Simulation summary

PrOs3B2 [P6/mmm] by PBE → mean atomic volume 13.9 Å3/atom
AlTaO4 [P2/c] by r2SCAN → mean atomic volume 10.0 Å3/atom [experiment: AlTaO4 (C2/m): volume = 11.73 Å³/atom (diffraction)]
ThOI [R-3m] by r2SCAN+rVV10 → mean atomic volume 26.2 Å3/atom
BiGaO3 [P4mm] by r2SCAN+rVV10 → mean atomic volume 12.6 Å3/atom
Hf5Ir3B [P6_3/mcm] by r2SCAN → mean atomic volume 17.3 Å3/atom
LiLa2FeO6 [P2_1/c] by PBE → mean atomic volume 11.6 Å3/atom
Ba4Mn2TiSiO12 [R-3m] by r2SCAN → mean atomic volume 12.7 Å3/atom
Li2CdHfS4 [Pmn21] by HSE06 → mean atomic volume 23.1 Å3/atom
Fe2CoPd [Fm-3m] by r2SCAN → mean atomic volume 12.8 Å3/atom
Sr(ClO2)2 [Ccce] by r2SCAN → mean atomic volume 16.1 Å3/atom [experiment: volume = 16.28 Å³/atom (293 K, diffraction)]
YbCrAs [P4/nmm] by r2SCAN → mean atomic volume 19.9 Å3/atom
Rb2OsO4 [C2/m] by PBE → mean atomic volume 21.5 Å3/atom
CuNbO3 [C2/m] by r2SCAN → mean atomic volume 14.4 Å3/atom [experiment: volume = 13.54 Å³/atom (diffraction)]
Na2OsNbO6 [R-3] by r2SCAN → mean atomic volume 11.5 Å3/atom
SmSb2Te [Cmcm] by r2SCAN → mean atomic volume 30.6 Å3/atom
CsCl-type HfRh by PBE → mean atomic volume 17.6 Å3/atom [experiment: volume = 16.80 Å³/atom (diffraction)]
Mn5O4F2 [C2] by r2SCAN+U → mean atomic volume 12.9 Å3/atom
SrCuO3 [Pm-3m] by r2SCAN → mean atomic volume 11.2 Å3/atom
Mn2FeZn [I-4m2] by r2SCAN → mean atomic volume 13.1 Å3/atom
NaTaF6 [Fm-3m] by PBE → mean atomic volume 19.3 Å3/atom
La3Au4 [R-3] by r2SCAN → mean atomic volume 25.7 Å3/atom
GaRhI6 [Fdd2] by r2SCAN+D4 → mean atomic volume 34.4 Å3/atom
CoFe3Al2O8 [P222_1] by r2SCAN+U → mean atomic volume 10.1 Å3/atom
SrBiF6 [Cmme] by PBEsol → mean atomic volume 14.9 Å3/atom
CaPt2Be [P6_3/mmc] by r2SCAN+rVV10 → mean atomic volume 17.6 Å3/atom
Mn3Pd7O20 [P2/m] by r2SCAN+U → mean atomic volume 11.3 Å3/atom
Sr3TeS2 [C2/m] by r2SCAN → mean atomic volume 30.8 Å3/atom
Cu2CoSiO5 [C2/m] by r2SCAN+U → mean atomic volume 11.4 Å3/atom
Mg2H(BH4)3 [C2] by r2SCAN → mean atomic volume 14.9 Å3/atom
kosmochlor (NaCrSi2O6) by r2SCAN → mean atomic volume 10.5 Å3/atom [experiment: volume = 10.50 Å³/atom (297 K, diffraction)]
Mn3Fe2Co [P3m1] by r2SCAN → mean atomic volume 12.6 Å3/atom
rock-salt LiCl [Fm-3m] by PBE → mean atomic volume 17.1 Å3/atom [experiment: volume = 17.00 Å³/atom (diffraction)]